Q: What does PET-MAD-S 1.6 (machine-learned potential) give for TiW3Ge8 [Pm]?
A: The compression modulus is 152 GPa.

Experiment gives ZnO (P63mc) a bulk modulus of 144 GPa.
Q: What does DFT (PBE) give for ZnO [F-43m]?
A: The compression modulus is 130 GPa.

Q: What does MACE-MPA-0 (machine-learned potential) give for Ga3Al2InN6 [Cm, #8]?
A: The compression modulus is 163 GPa.

Task: estimate the DFT (PBEsol) result for SrCa3O4 [C2/m].
Answer: compression modulus 108 GPa

Task: estimate the PET-OMat-S (machine-learned potential) result for cubic HgCsCl3 [Pm-3m, #221].
Answer: compression modulus 27 GPa

Task: estimate the PET-OMAD-S (machine-learned potential) result for AgSe3 [Im-3m, #229].
Answer: compression modulus 71 GPa

Task: estimate the DFT (PBEsol) result for ZrHfSiGeO8 [I-4, #82].
Answer: compression modulus 236 GPa

Task: estimate the PET-MAD-S 1.6 (machine-learned potential) result for Al3InAs2Sb2 [Pmm2, #25].
Answer: compression modulus 56 GPa

Task: estimate the DFT (PBEsol) result for Rb3CsH4 [Pm-3m, #221].
Answer: compression modulus 12 GPa

Task: estimate the GFN1-xTB (tight binding) result for Sn5SiGe6 [P31m, #157].
Answer: compression modulus 68 GPa

Q: What does DFT (PBE) give for B6P5N [P31m]?
A: The compression modulus is 182 GPa.

Task: estimate the DFT (LDA) result for Cd3ZnTeSe3 [R3m, #160].
Answer: compression modulus 57 GPa

Q: What does GFN1-xTB (tight binding) give for GaAl3SbAs3 [R3m, #160]?
A: The compression modulus is 50 GPa.

Task: estimate the DFT (r2SCAN) result for In3ScN4 [Pm-3m, #221].
Answer: compression modulus 192 GPa

Task: estimate the PBE+D3(BJ) result for In2SeS [R3m, #160].
Answer: compression modulus 28 GPa

Q: What does PBE+D3(BJ) give for Ga2In2SSe3 [P3m1, #156]?
A: The compression modulus is 29 GPa.

Task: estimate the DFT (PBEsol) result for InBPSb [P3m1, #156].
Answer: compression modulus 77 GPa

Task: estimate the DFT (PBEsol) result for In6SbAs4P [Cm, #8].
Answer: compression modulus 54 GPa

Q: What does PET-OMat-S (machine-learned potential) give for GeSnSiN4 [Cm, #8]?
A: The compression modulus is 198 GPa.

Task: estimate the PET-OMAD-S+D3(BJ) (machine-learned potential) result for SnZn2GeN4 [Pc, #7].
Answer: compression modulus 164 GPa

Task: estimate the SevenNet-0 (machine-learned potential) result for SnSi4C3Ge2 [R3m, #160].
Answer: compression modulus 117 GPa

Task: estimate the PET-OMat-S (machine-learned potential) result for MoTiN [Imma, #74].
Answer: compression modulus 237 GPa

Q: What does MACE-MPA-0+D3(BJ) (machine-learned potential) give for TeSe [C2] (remark: doubtful: it relaxed to a cell whose proportions differ from the given one's by over 8%)?
A: The compression modulus is 27 GPa.

Q: What does PET-MAD-S 1.6+D3(BJ) (machine-learned potential) give for InGaSb2 [P3m1]?
A: The compression modulus is 46 GPa.

Q: What does MEAM (force field) give for Fe2Mn [Fmmm, #69]?
A: The compression modulus is 162 GPa.

Q: What does DFT (PBE) give for Co2PBr [P-6m2, #187]?
A: The compression modulus is 110 GPa.

Task: estimate the PET-OMat-S (machine-learned potential) result for Pd2GeSi [Pmn21, #31].
Answer: compression modulus 135 GPa

Q: What does DFT (PBEsol) give for Nb2YLaO8 [C2, #5]?
A: The compression modulus is 141 GPa.

Q: What does MACE-MPA-0 (machine-learned potential) give for ZrCu2MgC2 [P4/mmm, #123]?
A: The compression modulus is 129 GPa.

Task: estimate the PET-OMat-S+D3(BJ) (machine-learned potential) result for Ga9InAl2N12 [P31m, #157].
Answer: compression modulus 175 GPa

Measurements on BeAl2O4 (Pnma) find a bulk modulus of 242 GPa (high-pressure X-ray diffraction).
Q: What does DFT (PBE) give for beryllium aluminate [P21/m, #11]?
A: The compression modulus is 156 GPa.

Q: What does PET-OMAD-S (machine-learned potential) give for Al9Nb2Ti [C2/m, #12]?
A: The compression modulus is 110 GPa.